Calculations on 2H-stannic sulfide with rev-vdW-DF2 yield an average volume per atom of 23.0 Å3/atom. With DFT (LDA), we obtain for rhombohedral SrPtCl6 in R-3m (remark: doubtful) a me* of 0.39 mₑ. With DFT-r2SCAN, we obtain for tetragonal ordered Sn0.5Ge0.5S0.25Se0.75 in I4/mmm an a-axis lattice constant of 5.771 angstrom, a c of 11.59 angstrom, a ρ of 5.606 g/cm^3, an average nearest-neighbor distance of 2.861 angstrom, a shortest S nearest-neighbour distance of 2.819 angstrom and a maximum distance from S to its first-shell neighbors of 2.886 angstrom. Calculations on hexagonal AuCuFe2O4 in P-6m2 (+1.2% biaxial strain parallel to (0001)) with DFT-PBEsol (remark: doubtful: it relaxed to a cell whose proportions differ from the given one's by over 8%) yield an average volume per atom of 10.4 Å3/atom. Calculations on tetragonal CrRu8 in I4/mmm with DFT-HSE06 (remark: without LO-TO splitting) yield a highest-frequency Γ mode without LO–TO splitting of 243 cm-1. Calculations on hexagonal lanthanum fluoroselenide (LaSeF) in P6_3/mmc (-1% biaxial strain parallel to (0001)) with DFT-PBEsol yield an a-axis lattice constant of 4.134 angstrom, a c of 8.187 angstrom, a ρ of 6.491 g/cm^3, an average nearest-neighbor distance of 2.639 angstrom, a shortest La nearest-neighbour distance of 2.387 angstrom and a maximum distance from La to its first-shell neighbors of 2.387 angstrom. As measured, unstrained LaSeF (P63/mmc) has a = 4.217, c = 8.188 Å. With DFT-r2SCAN, we obtain for cubic FeGa in Pm-3m a calculated Eg of 0.00 eV. With MACE-MPA-0 (machine-learned potential), we obtain for In4AlP4Sb in Imm2 (remark: without LO-TO splitting) a highest-frequency Γ mode without LO–TO splitting of 370 cm-1. Calculations on rhombohedral Mg2PbHg2Te5 in R3m with DFT-r2SCAN yield a me* of 0.07 mₑ. With DFT-PBEsol, we obtain for rhombohedral ordered Sn2.5Ge1.5C in R3m a density of states N(E) averaged over approximately EF ± 0.2 eV of 0.194 states/eV per atom. With DFT-r2SCAN, we obtain for NbCoCu4 in F-43m (remark: doubtful: a missing or small moment may come from starting with too little spin, or none) an average volume per atom of 12.3 Å3/atom. Calculations on monoclinic CuBSSe in Cc (+0.8% biaxial strain parallel to (100)) with DFT-PBEsol yield a me* of 0.43 mₑ. Calculations on tetragonal V2Pt3Zn in P4/mmm (ε_biax = +1.6% in the (110) plane, all other strains zero) with DFT-r2SCAN yield a density of states N(E) averaged over approximately EF ± 0.2 eV of 0.584 states/eV per atom, an E_strain of 10.88 meV/atom and a mean in-plane normal stress in the tension-positive convention of 7.392 GPa. With HSE03, we obtain for ScTiFe2C in P4/mmm (remark: doubtful: a missing or small moment may come from starting with too little spin, or none) a density of states N(E) averaged over approximately EF ± 0.2 eV of 0.712 states/eV per atom. With PBEsol+DMFT, we obtain for tetragonal NbW6Al in P4/mmm (+0.8% biaxial strain parallel to (001)) a max. long-lived d moment (PM state) of 0.057 μ_B, an instantaneous d-shell moment (maximum over sites) of 1.692 μ_B and a quasiparticle mass enhancement of 1.008. Calculations on orthorhombic Pt4Co2PdNi in Amm2 with PET-OMat-S (machine-learned potential) yield an average volume per atom of 14.0 Å3/atom. With DFT-r2SCAN, we obtain for rhombohedral Pd2NiSn4 in R-3m (uniaxially strained by +3% along [1-100]) a density of states N(E) averaged over approximately EF ± 0.2 eV of 0.352 states/eV per atom, an E_strain of 4.259 meV/atom and a σ (uniaxial, tension positive) of 2.269 GPa. With DFT-PBEsol, we obtain for W3Mo5 in Imm2 an incompressibility of 297 GPa. Calculations on Ba2P2O5 in P4/mmm (on the lattice of Ba2V2O5) with WC yield a calculated Eg of 0.00 eV. Calculations on cubic nickel monogermanide (NiGe) in P2_13 with PBEsol+DMFT yield a max. long-lived d moment (PM state) of 0.035 μ_B, an instantaneous d-shell moment (maximum over sites) of 0.974 μ_B and a quasiparticle mass enhancement of 1.188. Calculations on Zn2Ti2SnO8 in C2/m with SevenNet-0 (machine-learned potential) yield a lowest zone-centre optic mode frequency (negative when imaginary) of 70.11 cm-1. With vdW-DF3-opt1, we obtain for monoclinic Zn2HgN6F6 in C2/m (remark: doubtful: the cell isn't fully relaxed) an average volume per atom of 14.6 Å3/atom. Calculations on tetragonal GdPd2Si2 in I4/mmm (uniaxially strained by -3% along [001]) with optPBE-vdW yield an average volume per atom of 17.6 Å3/atom. With DFT-r2SCAN, we obtain for rhombohedral RbYbSe2 in R-3m (-0.5% biaxial strain parallel to (0001)) (remark: doubtful: two programs disagree under PBEsol; 4f levels left out) a calculated Eg of 2.36 eV.